Task: estimate the r2SCAN result for rhombohedral Li2MnNpO6 (space group No. 146).
Answer: sizes of spin moments (with spin-orbit coupling, Mn) 2.48 μB, sizes of spin moments (with spin-orbit coupling, Np) 1.00 μB and net spin moment (with spin-orbit coupling) 3.94 μB per formula unit

Task: estimate the r2SCAN result for orthorhombic Zr6MoRu5 (space group No. 65).
Answer: colour CIELAB (L*) 79, colour CIELAB (a*) 0.00, colour CIELAB (b*) 1 and colour CIELAB (C*) 1

Task: estimate the r²SCAN+rVV10 shifted to the HSE06 gap result for orthorhombic Cs2Bi2ZnS5 (space group No. 62).
Answer: refractive index at 589 nm (along a) 2.61, refractive index at 589 nm (along b) 2.87 and refractive index at 589 nm (along c) 3.00

Task: estimate the r2SCAN result for orthorhombic NaBaAlS3 (space group No. 62).
Answer: electron density of states mass 0.68 m_e, effective density of conduction states at 300 K 1.4e+19 per cm³, distance to the next conduction band 0.00 eV, hole mass 0.84 m_e, hole density of states mass 2.4 m_e and effective density of valence states at 300 K 9.2e+19 per cm³

Task: estimate the r2SCAN result for Zr5Ga2Sb2 (space group Cmce).
Answer: states at the Fermi level 0.70 per eV per atom

Task: estimate the r2SCAN result for monoclinic La3Mg7Ga4 (space group No. 12).
Answer: permittivity at 633 nm (ε1) -4.1 and permittivity at 633 nm (ε2) 21

Q: What does r²SCAN+rVV10 give for triclinic (N2H6)(BF4)2 (space group No. 2)?
A: The elastic constant (C24) is -1.6 GPa, the elastic constant (C25) is -1.3 GPa, the elastic constant (C26) is 1.0 GPa, the elastic constant (C34) is 2.5 GPa, the elastic constant (C35) is 8.5 GPa and the elastic constant (C36) is -2.2 GPa.

Q: What does r2SCAN give for Pt4Sb (space group Imma)?
A: The calculated band gap is 0.00 eV.

Q: What does r2SCAN give for triclinic zirconium titanate (space group No. 1)?
A: The r2SCAN gap without the coupling is 3.19 eV.
Measurements on ZrTiO4 (alloy, Pbcn) find a band gap of 3.65 eV (diffuse reflectance at room temperature).

Q: What does r2SCAN give for rhombohedral Mg3Rh3Bi (space group No. 166) (remark: metallic, and in good metals electrons carry most of the heat)?
A: The bulk over shear modulus is 2.28, the longitudinal sound speed is 4.72 km/s, the transverse sound speed is 2.49 km/s, the mean sound speed is 2.78 km/s, the Debye temperature is 317 K and the minimum lattice thermal conductivity is 0.79 W/(m K).

Task: estimate the r2SCAN result for orthorhombic ScV6Ga6 (space group No. 71).
Answer: field gradient Vzz (Sc) 1.21 ×10²¹ V/m², field gradient's asymmetry (Sc) 0.47, quadrupole coupling size (Sc) 6.43 MHz and highest NQR line (Sc) 1.35 MHz

Task: estimate the r2SCAN result for Ti2Pt2GaBi (space group I-42d).
Answer: volume 19.4 Å³/atom